| formula | space group | system | theory | remark | result | expt. |
|---|---|---|---|---|---|---|
| MgMo2Si2 | P4/mbm | - | PBEsol | - | volume 14 Å³ per atom | - |
| hexagonal magnesium aluminum boride Mg3AlB8 | #191 | - | LDA | - | formation energy -0.2 eV per atom | - |
| orthorhombic V-Cr-Pt compound VCrPt4 | #47 | -3% uniaxial strain along [010] | AM05 | - | magnetic moment 0.2 μB per atom | - |
| monoclinic silica (SiO2) | #4 | - | PBEsol | - | volume 15 Å³ per atom | SiO2 (P3121): volume 12.58 Å³/atom (diffraction) |
| tetragonal ordered Cd0.25Zn0.75Te | #115 | +1.6% biaxial strain in the (001) plane | PBEsol | doubtful | static dielectric constant 12 | - |
| orthorhombic yttrium scandium nitride YScN2 | #59 | +1.5% biaxial strain in the (001) plane, other dimensions held | r2SCAN | - | energy relative to the unstrained cell 7.855 meV/atom; mean in-plane stress, positive in tension 6.547 GPa | - |
| orthorhombic Ti-In compound TiIn | #51 | - | PBEsol+DMFT | - | theoretical band gap 0.0 eV | - |
| Al2Se5 | C2/m | -3% uniaxial strain along [010] | LDA | - | energy relative to the unstrained cell 6.675 meV/atom; uniaxial stress, positive in tension -3.065 GPa | - |
| NiAs-type chromium monotelluride | - | - | optB86b-vdW | doubtful | mean Fermi velocity 3.582 10⁵ m/s | - |
| orthorhombic yttrium copper selenide YCuSe2 | #62 | - | r2SCAN+D3(BJ)-ATM | - | electron effective mass 0.68 electron masses | - |
| hexagonal Mg-In compound Mg7In | #187 | - | PET-MAD-S 1.6 (machine-learned potential) | - | volume 23 Å³ per atom | - |
| trigonal ordered Sn0.25Si0.75 | #156 | -3% uniaxial strain along [0001], other dimensions held | r2SCAN | - | mean distance to the nearest neighbour 2.393 Å; shortest distance from Si to its first shell of neighbours 2.322 Å; longest distance from Si to its first shell of neighbours 2.551 Å | - |
| AuPd2In | P4/mmm | - | HSE06 | - | density of states within about 0.2 eV of the Fermi level 0.162 states/eV per atom; mean Fermi velocity 7.313 10⁵ m/s | - |
| ZnTe | P63/mmc | - | AM05 | - | density of states within about 0.4 eV of the Fermi level 0.323 states/eV per atom | - |
| Li2PbO3 | C2/c | - | PBEsol | - | lowest optical phonon at the zone centre (negative if imaginary) 58.30 cm⁻¹; mean lattice thermal conductivity at 300 K 5.923 W/(m K); mean lattice thermal conductivity at 300 K with a single isotope of each element 5.941 W/(m K) | - |
| hexagonal Au-Ag-In compound Au3Ag2In | #187 | - | HSE12s | - | volume 19 Å³ per atom | - |